Calculated properties

compound	space group	case	functional	remark	result	experiment
α-SeO2	-	-	G0W0 with the Bethe-Salpeter equation (from r2SCAN)	estimated for the indirect exciton, with the direct one at 5.06 eV	theoretical optical band gap (G0W0-BSE) 4.69 eV	-
Zn2P2Se6	P-31m	-	a fit to the RPA's screening (on r2SCAN's bands)	-	screening parameter 1.24 Å⁻¹	-
Ag3F2	R32	-	DFT (r2SCAN)	-	ΔH_f -0.73 eV atom⁻¹	-
Heusler MgNi2Sn	-	compare: unasked	DFT (LDA)	-	volume in the local-density approximation 13.63 Å³/atom; E_form calculated within the LDA -0.316 eV atom⁻¹	volume 14.17 Å³/atom (diffraction)
Rh3Te4	Cmce	-	r2SCAN+rVV10	-	volume 22.1 Å³/atom	-
CsNa2BN2	I4/mmm	-	r2SCAN, of the electrons alone, at long wavelengths	-	optical refractive index 1.861; n_max − n_min 0.075	-
SrPt3Be2	P6/mmm	-	DFT (r2SCAN)	-	volume 15.6 Å³/atom	-
BaCuP	P63/mmc	-	hybrid DFT (HSE06)	-	theoretical energy gap 0.00 eV	-
IrO2	P-3m1	-	DFT (r2SCAN)	-	width of the transparency window above the lowest plasmon 0.00 eV; bandwidth of hyperbolic dispersion 1.42 eV; CIELAB chroma 27; L* 44; a* (+ red, − green) 27; color coordinate b* -4	-
Ca2N	P-3m1	-	phonons alone in r2SCAN, at 300 K	-	electron mean free path λ at 300 K (r2SCAN) 38.7 nm	-
TlGeBr2Cl	Cm	-	hybrid DFT (HSE06)	-	theoretical smallest direct band-gap energy E_g,dir 1.37 eV	-
RbKI2Br4	P-1	-	r2SCAN+rVV10	-	volume 37.2 Å³/atom	-
Mg4ScPS4	Cmmm	-	hybrid DFT (HSE06)	-	theoretical smallest direct band-gap energy E_g,dir 0.98 eV; ρ_calc 2.79 g/cm^3; decomposition energy (negative if stable) 34 meV atom⁻¹	-
Li2InGe	Fm-3m	-	DFT (r2SCAN)	-	solar-weighted absorptance of a planar surface 20 %; plasmonic quality factor −ε_1/ε_2 at 633 nm 1.58; reflectance at 633 nm 84 %; visible light transmission (VLT) at 10 nm film thickness 18 %; variation of reflectance R with polarisation at 633 nm 0 points; principal plasma energy ratio ħω_p,mid/ħω_p,max 1	-
Cs2KLi3Sb2	R3m	temperature: 300	DFT (r2SCAN)	-	r2SCAN Boltzmann-transport lattice thermal conductivity κ_l along the best-conducting direction at 300 K 0.69 W/(m·K); smallest eigenvalue of the κ_L tensor at 300 K (r2SCAN-BTE) 0.39 W/(m·K); anisotropy factor κ_lat(max)/κ_lat(min) at T = 300 K from the BTE with the r2SCAN meta-GGA 1.77; κ_L (avg., isotopically pure, 300 K, r2SCAN-BTE) 0.62 W/(m·K); mean relative phonon linewidth at 300 K (r2SCAN) 5.3 %; relative coherence contribution to the lattice thermal conductivity at 300 K (r2SCAN) 20 %	-
Li2BiSb	Fm-3m	wavelength: 300, thickness: 10	DFT (r2SCAN)	-	a* (+ red, − green) 0.00; color coordinate b* 1; CIELAB chroma 1; solar-weighted absorptance of a planar surface 4 %; VLT of a 10 nm film 47 %; bandwidth of hyperbolic dispersion 0.00 eV	-
PdZrCl6	C2/m	-	r2SCAN+rVV10	-	ρ_calc 3.38 g/cm^3; decomposition energy (negative if stable) 51 meV atom⁻¹; cohesive energy per atom 3.85 eV atom⁻¹	-
TiGeTe4	Cmc21	-	hybrid DFT (HSE06)	-	theoretical energy gap 0.77 eV	-
SmAuAs2	P4/nmm	-	r2SCAN+rVV10	-	ΔH_f -0.88 eV atom⁻¹	-
ReBe5	F-43m	-	DFT (r2SCAN)	-	ΔH_f -0.02 eV atom⁻¹	-
CuTe2	P-3m1	-	r2SCAN+rVV10	-	decomposition energy (negative if stable) 31 meV atom⁻¹; DOS at E_F 0.50 per eV per atom	-
Tl4SnTe3	I4/mcm	-	HSE06 with spin-orbit coupling	-	HSE06 spin splitting at the conduction band minimum 0.000 meV; bandgap calculated using HSE06 with SOC 0.09 eV; VB-edge spin splitting Δ_v from HSE06 0.000 meV; Rashba spin-orbit coupling parameter at the bottom of the conduction band in HSE06 0.00 eV Å; HSE06 Rashba coefficient α_R at the VBM 0.00 eV Å; direct–fundamental bandgap difference ΔE_g in HSE06 with SOC 0.00 eV	-
Sc3OsC4	Immm	-	DFT (PBEsol)	-	volume 11.3 Å³/atom	volume 11.51 Å³/atom (293 K, diffraction)
Rb2Li2HfSe4	C2/m	-	DFT (r2SCAN)	-	κ_L (avg., isotopically pure, 300 K, r2SCAN-BTE) 1.62 W/(m·K); four-phonon scattering fraction for heat-carrying modes at 300 K from the Boltzmann transport equation with r2SCAN 9 %	-